Computed values

According to Boltzmann equation in PET-MAD (on a structure that the potential relaxed and DFT didn't), CaCd2As2 (No. 164) (temperature: 300, grain: 50) has a MLIP-BTE ⟨κ_lat⟩ at 300 K of 2.30 W/(m K), a lattice thermal conductivity along the most conductive direction at 300 K from the Boltzmann transport equation with a machine-learned potential of 2.40 W/(m K), a phonon thermal conductivity κ_ph in the direction where it is lowest, from the Boltzmann equation with an ML potential at 300 K of 2.10 W/(m K), a κ_L,max/κ_L,min at 300 K (MLIP, BTE) of 1.14, a mean lattice contribution to the thermal conductivity at 300 K with all elements monoisotopic (Boltzmann equation, machine-learnt potential) of 2.30 W/(m K) and a MLIP-BTE average phonon linewidth normalized by frequency at 300 K of 3.8 %. According to r²SCAN, AgBe3ScS5 (No. 160) has a V/N of 16.8 Å³/atom. As measured, CaSiF6 (phase not stated) has a density of 2.66 g/cm³ (291 K). At the r²SCAN level, calcium hexafluorosilicate (No. 166) shows a volumetric mass density of 3.52 g/cc, an E_compound − E_competing phases of 42 meV/atom and a cohesive energy per atom of 5.23 eV atom⁻¹. At the r²SCAN level, Hf3N2S (No. 166) shows a ΔH_f of -1.72 eV atom⁻¹. At the r²SCAN level, Hf3IrAu2Al3 (No. 156) shows a ΔH_f of -0.72 eV atom⁻¹. At the r2SCAN+D3 level, BaRhN (No. 123) shows a ΔH_f of -0.62 eV atom⁻¹. As measured, Ga2O3 (C2/m) has a band gap of 4.8 eV (approximate). According to DD-r2SCANH with spin-orbit coupling, β-gallium oxide (No. 12) has a computed band-gap energy of 5.49 eV. According to r²SCAN, Tc2RhSi2 (No. 139) has an α²F-weighted log-average phonon energy from r2SCAN of 12.5 meV, a r2SCAN London penetration depth λ_L in the clean limit of 62 nm, a r2SCAN superconducting coherence length in the clean limit of 37 nm, a relative width of the superconducting gap distribution on the Fermi surface (r2SCAN functional) of 45 % and a r2SCAN product λ⟨ω²⟩ of EPC constant and mean square phonon frequency of 345 meV². At the HSE06 level, Sr3SnSeS3 (Cm) shows a ΔH_f of -1.84 eV atom⁻¹. According to r²SCAN, copper antimony ditelluride (No. 156) has an ion-clamped dielectric constant (r²SCAN) of 32.55. At the r2SCAN+rVV10, from the Fermi surface level, Li2PdPt (No. 58) shows a ⟨ω_p⟩ of 6.48 eV. According to PBEsol, Th3C2N (P-3m1) has a V/N of 18.2 Å³/atom. As measured, SnO (P4/nmm) has a band gap of 0.7 eV. According to optB86b-vdW, SnO (C2/c) has a computed band-gap energy of 0.58 eV. According to HSE06, MgGa2Br8 (No. 147) has a computed band-gap energy of 3.71 eV. According to r²SCAN, MoTeO6 (No. 2) has a magnetic moment of 0.00 μB/atom. According to PBE, LiRhBeAl (F-43m) has a volumetric mass density of 4.97 g/cc, an E_compound − E_competing phases of 90 meV/atom, a cohesive energy per atom of 4.11 eV atom⁻¹ and an electronic density of states at the Fermi level N(E_F) of 0.36 per eV per atom.